Relaxed structures from a DFT study of Ca on Sb's site in Sb2Se3 (Pnma)

They can include metastable forms and reference structures, such as a clean host or a free molecule. Learned potentials proposed many of the starting structures, and made any amorphous part.

A periodic cell (CaSb23Se36, charge +1), relaxed in HSE06:
60
Lattice="0 0 -11.609 0 -11.9659 0 -12.0115 0 0" pbc="T T T"
Sb -4.238 -1 -11.263
Sb -4.296 -8.939 -11.249
Sb -4.263 -4.981 -11.191
Se -10.586 -8.868 -10.974
Se -10.452 -4.931 -10.932
Se -10.344 -0.849 -10.506
Se -6.554 -1.004 -10.164
Se -6.614 -8.979 -10.14
Se -6.609 -4.984 -10.13
Sb -11.678 -6.929 -9.701
Se -3.471 -10.96 -9.451
Ca -0.28 -10.857 -9.531
Se -3.47 -6.977 -9.421
Sb -11.659 -3.024 -9.445
Se -3.435 -2.989 -9.432
Se -9.509 -11.596 -8.639
Se -9.583 -6.957 -8.007
Se -9.484 -3.088 -7.973
Sb -5.568 -10.955 -7.777
Sb -5.577 -6.953 -7.835
Sb -5.536 -2.969 -7.825
Se -0.716 -8.981 -7.292
Se -0.665 -0.993 -7.309
Se -0.63 -4.956 -7.212
Se -4.46 -8.944 -6.443
Se -4.451 -4.968 -6.439
Sb -10.28 -1.044 -6.367
Se -4.437 -0.967 -6.43
Sb -10.427 -8.821 -6.181
Sb -10.256 -5.004 -6.212
Sb -1.709 -3.025 -5.391
Sb -1.776 -10.881 -5.261
Sb -1.817 -6.969 -5.25
Se -7.568 -11.013 -5.244
Se -7.565 -7.028 -5.196
Se -7.545 -3.034 -5.196
Se -11.327 -7.077 -4.406
Se -11.406 -10.958 -4.293
Se -11.363 -2.917 -4.334
Sb -6.438 -9.021 -3.852
Sb -6.44 -5.03 -3.812
Sb -6.462 -1.024 -3.85
Se -2.463 -8.925 -3.488
Se -2.361 -4.987 -3.534
Se -2.502 -0.992 -3.54
Se -8.539 -9.004 -2.229
Se -8.539 -4.993 -2.218
Se -8.553 -1.001 -2.211
Sb -0.318 -0.916 -2.18
Sb -0.238 -8.922 -1.773
Sb -0.236 -4.914 -1.833
Se -5.379 -10.976 -1.498
Se -5.397 -6.988 -1.517
Se -5.368 -3.003 -1.526
Se -1.503 -10.943 -0.656
Se -1.538 -6.883 -0.621
Se -1.364 -2.912 -0.614
Sb -7.724 -10.997 -0.435
Sb -7.753 -7.029 -0.449
Sb -7.698 -3.013 -0.433

A periodic cell (CaSb23Se36, net moment 1 μB), relaxed in HSE06:
60
Lattice="0 0 -11.609 0 -11.9659 0 -12.0115 0 0" pbc="T T T"
Sb -4.28 -8.947 -11.193
Sb -4.292 -4.977 -11.17
Sb -4.276 -1.003 -11.189
Se -10.5 -8.855 -10.994
Se -10.422 -4.983 -11
Se -10.513 -1.099 -11
Se -6.622 -8.991 -10.119
Se -6.621 -4.994 -10.091
Se -6.624 -1.008 -10.127
Sb -11.655 -6.947 -9.74
Sb -11.652 -3.008 -9.742
Ca -0.035 -10.955 -9.556
Se -3.494 -10.966 -9.408
Se -3.477 -6.986 -9.393
Se -3.475 -2.987 -9.394
Se -9.5 -10.95 -8.084
Se -9.548 -2.987 -8.052
Se -9.549 -6.961 -8.048
Sb -5.588 -6.956 -7.801
Sb -5.584 -2.969 -7.796
Sb -5.594 -10.945 -7.727
Se -0.668 -8.976 -7.303
Se -0.664 -0.955 -7.296
Se -0.705 -4.962 -7.2
Sb -10.278 -9.022 -6.375
Se -4.442 -8.947 -6.424
Se -4.46 -4.961 -6.44
Se -4.441 -0.976 -6.419
Sb -10.27 -0.91 -6.384
Sb -10.342 -4.967 -6.247
Sb -1.694 -10.933 -5.292
Sb -1.724 -6.935 -5.335
Sb -1.728 -2.966 -5.329
Se -7.471 -11.022 -5.157
Se -7.523 -7.044 -5.172
Se -7.516 -3.031 -5.177
Se -11.328 -10.959 -4.296
Se -11.372 -6.981 -4.296
Se -11.376 -2.964 -4.285
Sb -6.374 -9.008 -3.792
Sb -6.424 -5.033 -3.804
Sb -6.364 -1.058 -3.799
Se -2.519 -4.964 -3.566
Se -2.461 -8.966 -3.524
Se -2.463 -0.964 -3.522
Se -8.504 -8.997 -2.221
Se -8.533 -5.007 -2.224
Se -8.497 -1.017 -2.225
Sb -0.343 -4.97 -2.072
Sb -0.328 -8.95 -1.922
Sb -0.324 -1.002 -1.933
Se -5.393 -10.983 -1.473
Se -5.386 -6.979 -1.484
Se -5.388 -3.019 -1.481
Se -1.53 -6.937 -0.67
Se -1.53 -2.998 -0.667
Se -1.516 -10.962 -0.593
Sb -7.739 -11.007 -0.417
Sb -7.749 -7.038 -0.432
Sb -7.753 -2.996 -0.435

A periodic cell (CaSb23Se36, charge -1), relaxed in HSE06:
60
Lattice="0 0 -11.609 0 -11.9659 0 -12.0115 0 0" pbc="T T T"
Sb -4.282 -8.941 -11.187
Sb -4.301 -4.968 -11.178
Sb -4.281 -0.995 -11.186
Se -10.506 -8.867 -11.034
Se -10.447 -5.015 -11.035
Se -10.512 -1.155 -11.05
Se -6.632 -8.979 -10.122
Se -6.632 -4.985 -10.096
Se -6.636 -0.998 -10.129
Sb -11.598 -6.979 -9.699
Sb -11.603 -3.034 -9.716
Ca -11.958 -10.987 -9.573
Se -3.514 -10.96 -9.398
Se -3.495 -6.975 -9.389
Se -3.493 -2.978 -9.391
Se -9.469 -10.979 -8.052
Se -9.521 -6.964 -8.029
Se -9.527 -3.029 -8.044
Sb -5.608 -6.947 -7.802
Sb -5.604 -2.959 -7.798
Sb -5.623 -10.935 -7.738
Se -0.62 -9.005 -7.31
Se -0.628 -0.963 -7.308
Se -0.671 -4.979 -7.191
Se -4.469 -4.95 -6.451
Se -4.457 -8.938 -6.438
Se -4.459 -0.965 -6.432
Sb -10.242 -0.95 -6.359
Sb -10.235 -9.071 -6.349
Sb -10.311 -5.009 -6.214
Sb -1.697 -10.946 -5.308
Sb -1.715 -6.955 -5.338
Sb -1.721 -2.973 -5.338
Se -7.524 -7.027 -5.153
Se -7.519 -3.015 -5.154
Se -7.471 -11.005 -5.134
Se -11.332 -10.972 -4.338
Se -11.383 -6.996 -4.296
Se -11.392 -2.976 -4.291
Sb -6.355 -8.997 -3.788
Sb -6.416 -5.022 -3.794
Sb -6.35 -1.046 -3.79
Se -2.531 -4.967 -3.592
Se -2.475 -8.982 -3.545
Se -2.48 -0.958 -3.539
Se -8.493 -8.985 -2.225
Se -8.533 -4.998 -2.228
Se -8.492 -1.009 -2.227
Sb -0.364 -4.961 -2.069
Sb -0.333 -8.934 -1.922
Sb -0.329 -0.992 -1.939
Se -5.4 -10.969 -1.462
Se -5.402 -6.97 -1.467
Se -5.4 -3.005 -1.468
Se -1.546 -6.937 -0.671
Se -1.547 -2.989 -0.678
Se -1.517 -10.955 -0.58
Sb -7.754 -10.994 -0.415
Sb -7.777 -7.025 -0.423
Sb -7.777 -2.985 -0.423

A periodic cell (CaSb23Se36, charge +1), relaxed in DD-RSH-CAM:
60
Lattice="0 0 -11.609 0 -11.9659 0 -12.0115 0 0" pbc="T T T"
Sb -4.23 -1 -11.264
Sb -4.289 -8.941 -11.249
Sb -4.257 -4.981 -11.192
Se -10.584 -8.876 -10.975
Se -10.452 -4.933 -10.935
Se -10.339 -0.838 -10.506
Se -6.555 -1.003 -10.159
Se -6.616 -8.98 -10.134
Se -6.611 -4.983 -10.123
Sb -11.688 -6.933 -9.702
Ca -0.286 -10.86 -9.532
Se -3.466 -10.961 -9.445
Se -3.464 -6.978 -9.414
Sb -11.669 -3.016 -9.445
Se -3.427 -2.989 -9.426
Se -9.506 -11.585 -8.637
Se -9.575 -6.963 -8.012
Se -9.481 -3.088 -7.979
Sb -5.582 -10.954 -7.773
Sb -5.586 -6.953 -7.833
Sb -5.543 -2.969 -7.822
Se -0.719 -8.98 -7.294
Se -0.668 -0.992 -7.311
Se -0.634 -4.958 -7.219
Se -4.461 -8.944 -6.435
Se -4.451 -4.968 -6.429
Sb -10.274 -1.042 -6.364
Se -4.438 -0.964 -6.42
Sb -10.419 -8.828 -6.185
Sb -10.252 -5.007 -6.211
Sb -1.716 -3.025 -5.39
Se -7.571 -11.016 -5.255
Sb -1.782 -10.883 -5.264
Sb -1.82 -6.967 -5.255
Se -7.565 -7.029 -5.205
Se -7.545 -3.037 -5.206
Se -11.321 -7.075 -4.402
Se -11.402 -10.96 -4.29
Se -11.36 -2.919 -4.329
Sb -6.429 -9.021 -3.855
Sb -6.455 -1.026 -3.854
Sb -6.431 -5.031 -3.815
Se -2.47 -8.924 -3.486
Se -2.366 -4.986 -3.527
Se -2.505 -0.996 -3.535
Se -8.546 -9.004 -2.237
Se -8.547 -4.992 -2.224
Se -8.562 -1 -2.217
Sb -0.311 -0.916 -2.182
Sb -0.23 -8.925 -1.774
Sb -0.224 -4.91 -1.828
Se -5.377 -10.976 -1.506
Se -5.395 -6.988 -1.524
Se -5.365 -3.004 -1.533
Se -1.507 -10.945 -0.654
Se -1.535 -6.882 -0.613
Se -1.365 -2.908 -0.605
Sb -7.73 -10.996 -0.436
Sb -7.76 -7.028 -0.449
Sb -7.705 -3.011 -0.433

A periodic cell (CaSb23Se36, net moment 1 μB), relaxed in DD-RSH-CAM:
60
Lattice="0 0 -11.609 0 -11.9659 0 -12.0115 0 0" pbc="T T T"
Sb -4.273 -8.948 -11.195
Sb -4.285 -4.978 -11.172
Sb -4.27 -1.004 -11.191
Se -10.495 -8.866 -11.001
Se -10.423 -4.985 -11.007
Se -10.508 -1.094 -11.006
Se -6.62 -8.991 -10.108
Se -6.621 -4.994 -10.08
Se -6.624 -1.008 -10.117
Sb -11.66 -3.006 -9.75
Sb -11.662 -6.953 -9.749
Ca -0.043 -10.955 -9.561
Se -3.487 -10.967 -9.4
Se -3.474 -6.987 -9.385
Se -3.47 -2.988 -9.387
Se -9.502 -10.949 -8.092
Se -9.548 -6.96 -8.055
Se -9.548 -2.987 -8.06
Sb -5.597 -6.955 -7.792
Sb -5.592 -2.968 -7.787
Sb -5.605 -10.945 -7.718
Se -0.665 -8.977 -7.311
Se -0.661 -0.954 -7.304
Se -0.701 -4.961 -7.21
Sb -10.271 -9.02 -6.367
Se -4.44 -8.946 -6.416
Se -4.457 -4.96 -6.431
Se -4.438 -0.974 -6.41
Sb -10.262 -0.912 -6.376
Sb -10.334 -4.968 -6.242
Sb -1.7 -10.933 -5.297
Sb -1.731 -6.936 -5.341
Sb -1.736 -2.965 -5.334
Se -7.478 -11.023 -5.165
Se -7.528 -7.045 -5.181
Se -7.521 -3.031 -5.186
Se -11.329 -10.959 -4.288
Se -11.374 -6.982 -4.287
Se -11.38 -2.964 -4.276
Sb -6.365 -9.008 -3.802
Sb -6.418 -5.033 -3.814
Sb -6.355 -1.059 -3.809
Se -2.516 -4.964 -3.56
Se -2.463 -8.964 -3.519
Se -2.464 -0.963 -3.516
Se -8.507 -8.997 -2.229
Se -8.536 -5.007 -2.232
Se -8.499 -1.015 -2.234
Sb -0.333 -4.968 -2.066
Sb -0.321 -8.951 -1.915
Sb -0.316 -0.999 -1.926
Se -5.394 -10.983 -1.483
Se -5.387 -6.98 -1.496
Se -5.389 -3.02 -1.492
Se -1.531 -6.936 -0.661
Se -1.531 -2.996 -0.659
Se -1.52 -10.961 -0.587
Sb -7.745 -11.005 -0.415
Sb -7.756 -7.038 -0.429
Sb -7.76 -2.994 -0.432

A periodic cell (CaSb23Se36, charge -1), relaxed in DD-RSH-CAM:
60
Lattice="0 0 -11.609 0 -11.9659 0 -12.0115 0 0" pbc="T T T"
Sb -4.275 -8.942 -11.19
Sb -4.295 -4.969 -11.18
Sb -4.275 -0.995 -11.188
Se -10.506 -1.148 -11.055
Se -10.5 -8.877 -11.038
Se -10.448 -5.018 -11.04
Se -6.631 -8.979 -10.112
Se -6.632 -4.985 -10.086
Se -6.636 -0.998 -10.118
Sb -11.61 -6.985 -9.708
Sb -11.615 -3.031 -9.727
Ca -11.969 -10.988 -9.579
Se -3.507 -10.96 -9.39
Se -3.491 -6.975 -9.381
Se -3.489 -2.978 -9.383
Se -9.474 -10.979 -8.06
Se -9.53 -3.028 -8.052
Se -9.524 -6.964 -8.037
Sb -5.616 -6.946 -7.793
Sb -5.612 -2.958 -7.789
Sb -5.633 -10.935 -7.73
Se -0.618 -9.005 -7.32
Se -0.625 -0.963 -7.317
Se -0.669 -4.978 -7.203
Se -4.454 -8.937 -6.43
Se -4.466 -4.949 -6.442
Sb -10.236 -0.952 -6.351
Se -4.456 -0.964 -6.423
Sb -10.231 -9.069 -6.342
Sb -10.306 -5.008 -6.209
Sb -1.702 -10.946 -5.314
Sb -1.721 -6.957 -5.344
Sb -1.727 -2.972 -5.344
Se -7.527 -7.029 -5.163
Se -7.524 -3.015 -5.164
Se -7.476 -11.007 -5.142
Se -11.332 -10.972 -4.328
Se -11.383 -6.997 -4.286
Se -11.394 -2.975 -4.281
Sb -6.347 -8.998 -3.797
Sb -6.409 -5.022 -3.803
Sb -6.341 -1.047 -3.799
Se -2.526 -4.966 -3.586
Se -2.473 -8.981 -3.54
Se -2.477 -0.958 -3.534
Se -8.496 -8.986 -2.234
Se -8.537 -4.997 -2.235
Se -8.495 -1.008 -2.235
Sb -0.353 -4.96 -2.06
Sb -0.323 -8.935 -1.911
Sb -0.319 -0.991 -1.929
Se -5.4 -10.969 -1.472
Se -5.402 -6.97 -1.478
Se -5.4 -3.005 -1.479
Se -1.548 -6.936 -0.663
Se -1.549 -2.988 -0.67
Se -1.521 -10.955 -0.575
Sb -7.761 -10.993 -0.413
Sb -7.783 -7.025 -0.421
Sb -7.783 -2.984 -0.421
